## Ni2AgSn (Ama2), pressurized to 2 GPa
r2SCAN meta-GGA results
lattice constant a: 4.391 Å
lattice constant b: 9.676 Å
lattice constant c: 5.397 Å
density: 9.963 g/cm³
mean distance to the nearest neighbour: 2.590 Å
shortest distance from Sn to its first shell of neighbours: 2.585 Å

## Pt2Co2GeSi3 (Pm)
r2SCAN meta-GGA results
lattice constant a: 5.311 Å
lattice constant b: 3.417 Å
lattice constant c: 5.956 Å
density: 10.21 g/cm³
mean distance to the nearest neighbour: 2.320 Å
β of the conventional cell: 90.13 °

## In7P2As3Sb2 (R3m), under uniaxial strain of +0.5% in the [0001] direction
r2SCAN meta-GGA results
lattice constant a: 4.363 Å
lattice constant c: 75.48 Å
density: 5.341 g/cm³
mean distance to the nearest neighbour: 2.640 Å
shortest distance from Sb to its first shell of neighbours: 2.757 Å
longest distance from Sb to its first shell of neighbours: 2.841 Å

## HgGeSe (Pmn2_1), (001) plane strained biaxially by +3.6%
DFT (PBEsol) results
lattice constant a: 3.879 Å
lattice constant b: 7.365 Å
density: 7.375 g/cm³
mean distance to the nearest neighbour: 2.765 Å
longest distance from Ge to its first shell of neighbours: 3.088 Å

## C6H6O7 (P212121), at 1.5 GPa
r2SCAN+D3(BJ) results
lattice constant a: 6.111 Å
lattice constant b: 8.166 Å
lattice constant c: 13.13 Å
density: 1.927 g/cm³
mean distance to the nearest neighbour: 1.129 Å
shortest distance from O to its first shell of neighbours: 0.986 Å
experiment: C6H6O7 (P212121): a = 6.266, b = 8.659, c = 13.504 Å (292 K, diffraction, on the paper's own axes)

## Ca3SiO (Imma), under uniaxial strain of -2% in the [100] direction
HSE06 hybrid DFT results
lattice constant a: 6.521 Å
lattice constant b: 9.442 Å
lattice constant c: 6.704 Å
density: 2.644 g/cm³
mean distance to the nearest neighbour: 2.500 Å
shortest distance from Si to its first shell of neighbours: 3.090 Å
experiment: Ca3SiO (Imma): a = 6.67, b = 9.43, c = 6.67 Å (powder X-ray diffraction, on the paper's own axes)

## NbVRu3Si2 (R3m), +1% biaxial strain in the (0001) plane
r2SCAN meta-GGA results
lattice constant a: 4.200 Å
lattice constant c: 20.26 Å
density: 8.098 g/cm³
mean distance to the nearest neighbour: 2.520 Å
shortest distance from V to its first shell of neighbours: 2.509 Å
longest distance from V to its first shell of neighbours: 3.085 Å

## HfZrLiCuSn4 (Pmm2)
r2SCAN meta-GGA results
lattice constant a: 4.144 Å
lattice constant b: 4.161 Å
lattice constant c: 9.349 Å
density: 8.396 g/cm³
mean distance to the nearest neighbour: 2.805 Å

## Ge2N2O (Cmc21)
HSE06 hybrid DFT results
lattice constant a: 9.350 Å
lattice constant b: 5.784 Å
lattice constant c: 5.127 Å
density: 4.534 g/cm³
mean distance to the nearest neighbour: 1.778 Å
shortest distance from N to its first shell of neighbours: 1.818 Å
experiment: a = 9.312, b = 5.755, c = 5.105 Å (time-of-flight neutron diffraction, on the paper's own axes)

## CoAgCu3 (R3m)
r2SCAN meta-GGA results
lattice constant a: 2.616 Å
lattice constant c: 32.18 Å
density: 9.339 g/cm³
mean distance to the nearest neighbour: 2.544 Å
shortest distance from Co to its first shell of neighbours: 2.529 Å
longest distance from Co to its first shell of neighbours: 2.616 Å

## CdPbAsSb (I2_12_12_1)
r2SCAN meta-GGA results
lattice constant a: 6.384 Å
lattice constant b: 6.454 Å
lattice constant c: 12.89 Å
density: 6.455 g/cm³
mean distance to the nearest neighbour: 2.732 Å

## Hf3Zr3PtSb2 (P-62m), +2% biaxial strain in the (0001) plane
r2SCAN meta-GGA results
lattice constant a: 7.947 Å
lattice constant c: 3.632 Å
density: 10.43 g/cm³
mean distance to the nearest neighbour: 2.875 Å
shortest distance from Hf to its first shell of neighbours: 2.690 Å
longest distance from Hf to its first shell of neighbours: 2.690 Å

## V10Ru (C2/m), (001) plane strained biaxially by +1%
r2SCAN meta-GGA results
lattice constant a: 12.34 Å
lattice constant b: 4.281 Å
lattice constant c: 6.382 Å
density: 6.947 g/cm³
mean distance to the nearest neighbour: 2.507 Å
shortest distance from V to its first shell of neighbours: 2.458 Å

## MnTiCl6 (R-3)
HSE06 hybrid DFT results
lattice constant a: 6.207 Å
lattice constant c: 16.72 Å
density: 2.817 g/cm³
mean distance to the nearest neighbour: 2.365 Å
shortest distance from Ti to its first shell of neighbours: 2.340 Å
longest distance from Ti to its first shell of neighbours: 2.340 Å

## orthorhombic MoF6, under uniaxial strain of -0.75% in the [001] direction
r2SCAN+D3(BJ) results
remark: doubtful: the pseudopotential, basis or grid may have caused an error
lattice constant a: 9.202 Å
lattice constant b: 8.421 Å
lattice constant c: 4.838 Å
density: 3.719 g/cm³
experiment: MoF6 (Pnma): a = 9.394, b = 8.543, c = 4.959 Å (diffraction, on the paper's own axes); unstrained MoF6 (orthorhombic, Pnma): density 3.519 g/cm³ (77.16 K)

## 1T-TiSe2 (P-3m1), -0.75% uniaxial strain along [1-100]
r2SCAN+D3(BJ) results
lattice constant a: 3.519 Å
lattice constant c: 6.040 Å
density: 5.252 g/cm³
mean distance to the nearest neighbour: 2.540 Å
shortest distance from Se to its first shell of neighbours: 2.540 Å
longest distance from Se to its first shell of neighbours: 2.546 Å
experiment: unstrained TiSe2 (CdI2 type (C6), P-3m1): a = 3.54, c = 5.99 Å; unstrained TiSe2 (hexagonal, P-3m1): density 5.26 g/cm³